DFT results

With r2SCANh, we obtain for Li3SiS (R-3m) a calculated electronic band gap of 1.48 eV.
With r2SCAN+U, we obtain for Ti3SnO8 (Pmma, #51) a shear modulus of elasticity of 55 GPa and an elastic modulus of 149 GPa.
With r2SCAN+rVV10, we obtain for Ba5Ru2O9I2 (R-3m, #166) a crystallographic density Dx of 5.50 g cm⁻³, an energy above the convex hull of competing phases of 24 meV per atom and a cohesive energy Ec of 5.25 eV per atom.
Calculations on BaHf2S4 (P21/m, #11) with DFT (r2SCAN) yield a shear modulus of elasticity of 32 GPa and an elastic modulus of 82 GPa.
Calculations on V2WC3 (Immm) with DFT (r2SCAN) yield a net magnetization of 0.00 μB/atom.
With DFT (r2SCAN), we obtain for Cs2Ga2O(BO3)2 (P21/c, #14) (remark: with most of the surface rearranged) a weighted surface energy of the Wulff shape of 0.73 J m⁻², a fraction of the Wulff shape covered by the predominant {hkl} family of 23 %, a Wulff shape flatness of 1.03, an elongation of the equilibrium crystal shape of 1.09, a particle sphericity from the Wulff construction of 0.94 and an E_form (5 nm NP) of -2.236 eV per atom.
Calculations on Na on Cd's site in MgCd3I8 (P63mc) with r2SCAN+rVV10, against HSE06's band edges yield an acceptor charge transition level referenced to the VBM of 0.68 eV, a deepest defect energy level (above the VBM or below the CBM, whichever is closer) of 0.68 eV, an acceptor PL peak energy of 1.53 eV and a classical carrier capture barrier ΔEb of 0.64 eV.
Calculations on B2 HfIr (Pm-3m) with DFT (PBEsol) yield an atomic volume of 17.1 Å^3/atom.
With DFT (PBEsol), we obtain for HfNb3O6 (R-3, #148) a shear modulus of elasticity of 67 GPa and an elastic modulus of 174 GPa.
With DFT (r2SCAN), we obtain for Nb6RhGa (Pm-3) a calculated electronic band gap of 0.00 eV.
With DFT (r2SCAN), we obtain for Ba5Pt2Ga2O5 (P4/mmm) a crystallographic density Dx of 7.56 g cm⁻³, an energy above the convex hull of competing phases of 34 meV per atom, a cohesive energy Ec of 5.10 eV per atom and an electronic DOS g(EF) of 0.11 per eV per atom.
Calculations on SrCaFeAlO5 (P212121, #19) with DFT (r2SCAN) yield a maximum atomic magnetic moment μ_max of 3.77 Bohr magnetons, a Js of 0.00 T and an energy of the lowest non-ferromagnetic order relative to the ferromagnetic state of -221 meV per magnetic atom.
Calculations on Hg2BeF4 (P2/c) with DFT (r2SCAN) yield a net magnetization of 0.00 μB/atom.
Calculations on Ni3As(0 1 0) (Cmcm, #63) (slab: large) with DFT (r2SCAN) yield a F adsorption energy (r2SCAN) of -0.09 eV.
With DFT (r2SCAN), we obtain for La3Ni4(40-41) (R-3, #148) (no spin) (remark: perhaps lowered by a distortion) a γ_surf of 0.91 J m⁻².
Calculations on Hf4Si5Se (Cmcm) with DFT (r2SCAN) yield an E_form of -0.83 eV per atom.
Calculations on TaO(AsO4) (Pca21, #29) with an optimally tuned hybrid with spin-orbit coupling yield a calculated electronic band gap of 6.45 eV.
With r2SCAN+U, we obtain for Bi6Mg26Th4O43 (P-1, #2) an atomic volume of 11.9 Å^3/atom.
With r2SCAN+rVV10, we obtain for a V_Ba (q = 0) center in Ba2PdH4 (Pnma, #62) (Ba-rich) a defect formation energy of 3.46 eV.
With DFT (r2SCAN), we obtain for BeSiN2 (P41212, #92) an atomic volume of 8.7 Å^3/atom. When BeSiN2 (Pna21) is measured, the volume is 8.36 Å³/atom (diffraction).
With hybrid DFT (HSE06), we obtain for Hf3SiO8 (I-42m, #121) a calculated smallest valence-to-conduction band separation at the same k-point of 6.56 eV, a crystallographic density Dx of 9.07 g cm⁻³ and an energy above the convex hull of competing phases of 65 meV per atom.
Calculations on the (110) surface of Ga2S3 (C2221) with DFT (r2SCAN) yield a γ_surf of 0.43 J m⁻².
Calculations on LiBaLaWO6 (R3, #146) with DFT (r2SCAN) yield a crystallographic density Dx of 7.19 g cm⁻³, an energy above the convex hull of competing phases of 26 meV per atom and a cohesive energy Ec of 6.23 eV per atom.
With DFT (r2SCAN), we obtain for YbNiRhAs2 (P4/nmm) a net magnetization of 0.00 μB/atom.
With DD-r2SCANH with spin-orbit coupling, we obtain for Ba2ZrNbO6 (R-3) a DD-r2SCANH minimum direct gap minus fundamental gap of 0.42 eV.
With r2SCANh, we obtain for BiNi2O6 (P-31m, #162) a crystallographic density Dx of 7.50 g cm⁻³ and an energy above the convex hull of competing phases of 118 meV per atom.
Calculations on Cs6Sc8O15 (C2/m) with r2SCAN+rVV10 yield an atomic volume of 16.6 Å^3/atom.
Calculations on SrCa3CdO5 (Cm, #8) with DFT (r2SCAN) yield a shear modulus of elasticity of 66 GPa and an elastic modulus of 165 GPa.
Calculations on MgTa2O6 (P42/mnm) with PBE0 yield an E_form of -2.99 eV per atom.
Calculations on KSrMnTaO6 (F-43m, #216) with r2SCAN+rVV10 yield a net magnetization of 0.00 μB/atom.
With DFT (r2SCAN), we obtain for K7NaZn4Ge4O15(O2) (P21, #4) a net magnetization of 0.00 μB/atom.
Calculations on Na2LiAgO2 (Ibam, #72) with DFT (r2SCAN) yield a shear modulus of elasticity of 26 GPa and an elastic modulus of 68 GPa.